Cd2Zn5Te7 in R3m by GGA-PBEsol -> electron effective mass m* 0.07 m_0
HgLaMg2P3 in P63/mmc, hexagonal, +2.4% uniaxial strain along [11-20], other dimensions held by CHGNet 0.3.0 (machine-learned potential) -> lowest ω_opt(Γ) (< 0 if imaginary) 20.43 cm-1
Hf2IrCo3 in R-3m by r2SCAN+rVV10 -> magnetic moment 0.66 μ_B/atom
AlBr6Rh in C2, monoclinic by r²SCAN -> calculated band gap 1.94 eV
Al5P2Sb3 in C2 by rMGGAC -> hole effective mass (harmonic mean over directions) 0.404 m_0
HgMg2Te4Zn in Pmm2, orthorhombic, on the lattice of Cd2HgZnTe4 by HSE -> lowest ω_opt(Γ) (< 0 if imaginary) 29.84 cm-1
AlGa3Pd4Y2 in Amm2, orthorhombic by vdW-DF3-opt2 -> volume per atom 18.2 Å³/atom
CGaMo2 MAX phase in P63/mmc, hexagonal, +2% biaxial strain in the (0001) plane by r2SCAN+rVV10 -> volume per atom 13.3 Å³/atom
Ag8W in I4/mmm, tetragonal by r²SCAN -> ρ_calc 11.23 g cm⁻³, average distance from each atom to its closest neighbor 2.812 Å, cell length a 10.49 Å, unit-cell edge length c 2.812 Å, average W-site bond length (12 nearest neighbors) 2.942 Å
BaCaMgTe3 in Cmcm, orthorhombic, +1.5% biaxial strain in the (100) plane by PET-OMat-S (machine-learned potential) -> volume per atom 36.2 Å³/atom
HfNb5Pd2 in Immm, orthorhombic, -2% biaxial strain in the (100) plane by HSE -> volume per atom 17.3 Å³/atom
BaO5SrZn3 in Amm2, orthorhombic by GGA-PBEsol -> ρ_calc 5.728 g cm⁻³, average distance from each atom to its closest neighbor 2.089 Å, cell length a 3.550 Å, unit-cell parameter b 4.166 Å, unit-cell edge length c 19.64 Å, average Zn-site bond length (4 nearest neighbors) 2.016 Å
Ge2Ta2VZr in I4mm, tetragonal by r2SCAN-L -> volume per atom 17.6 Å³/atom
K2NiF4-type Ca2SiO4 in I4/mmm, +3% shear strain between [001] and [100] by MACE-MPA-0 (machine-learned potential) -> lowest ω_opt(Γ) (< 0 if imaginary) 180.8 cm-1
IrO4Pd in Cmmm, orthorhombic, +2.25% biaxial strain in the (001) plane, other dimensions held by SevenNet-0 (machine-learned potential) -> strain energy 12.27 meV atom⁻¹, average of the two in-plane principal stresses (tension taken as positive) 7.371 GPa
Ta6O in C2/m, +2.4% biaxial strain in the (001) plane, other dimensions held by r²SCAN (remark: without LO-TO splitting) -> highest-frequency Γ mode without LO–TO splitting 598 cm-1
CuHfNbTi in P4mm, tetragonal by GGA-PBEsol -> room-temperature resistivity 37.5 μΩ cm
O8P2SrV in C2/m, monoclinic by HSE12s -> calculated band gap 3.69 eV
In3Ti in I4/mmm, tetragonal by MACE-MPA-0 (machine-learned potential) -> stiffness matrix element C44 26.51 GPa, Poisson's ratio ν_H in the Hill approximation 0.317, polycrystalline P-wave velocity 3.898 km/s, polycrystalline shear wave velocity 2.019 km/s, Debye temperature (elastic) 242.9 K
CdIn3Sr2 in Cm, monoclinic by PET-OMat-S (machine-learned potential) -> enthalpy of formation -0.45 eV per atom
O1-NiO2 in P-3m1 by rVV10 (remark: doubtful) -> unit-cell edge length c 4.282 Å
AsBe2Na2P in Imma, orthorhombic by GGA-PBEsol -> hole effective mass (harmonic mean over directions) 0.317 m_0, Hill-averaged shear modulus G_H 34.84 GPa, E_VRH 84.56 GPa, highest zone-center phonon frequency of the computed cell 568.9 cm-1, energy relative to the composition-weighted average of NaBeP and NaBeAs in their P4/nmm forms 1.074 meV atom⁻¹, Poisson's ratio ν_H in the Hill approximation 0.213
tetradymite Bi2STe2, +1.12% shear strain between [1-100] and [0001] by rVV10 -> strain energy 0.249 meV atom⁻¹, τ 0.213 GPa
tungsten trioxide in P-421m, tetragonal, +0.75% biaxial strain in the (001) plane by GGA-PBEsol -> lowest ω_opt(Γ) (< 0 if imaginary) 43.13 cm-1
As4BeGe2Zn in I-42m, tetragonal by DFT-LDA (remark: doubtful: it includes the strain energy of another functional's geometry) -> enthalpy of formation -0.13 eV per atom
ordered W2Si0.25Ge0.75 in P422, tetragonal by DFT-LDA -> average DOS within approximately ±0.4 eV of the Fermi level 0.662 states/eV per atom
ordered Mg0.5Zn0.5O in I41/amd, tetragonal, at 5 GPa by HSE -> calculated direct band gap 5.097 eV; vs lab value: Mg0.5Zn0.5O (alloy, P63mc): band gap 4.5 eV (film)
ordered Mg0.6Zn0.4Te in I-4m2, tetragonal, +0.75% uniaxial strain along [001] by r²SCAN -> calculated band gap 2.23 eV
Fe2BiSbO8 in Immm, +2.4% uniaxial strain along [100], other dimensions held by GGA-PBEsol -> highest spin moment of any atom 1.897 μ_B, strain energy 6.458 meV atom⁻¹, uniaxial stress (+ tensile, − compressive) 7.504 GPa, average DOS within approximately ±0.4 eV of the Fermi level 0.479 states/eV per atom
CNRuTi in P-3m1, trigonal by revTPSS -> calculated band gap 0.00 eV
C5MoSi3Ta in R3m, rhombohedral by SG4 -> average DOS within approximately ±0.2 eV of the Fermi level 0.373 states/eV per atom
Al2Se4Te in I4/m, tetragonal, -2% uniaxial strain along [110] by DFT-LDA (remark: doubtful: the k-points may have missed a band edge, or a crossing of bands) -> calculated band gap 1.31 eV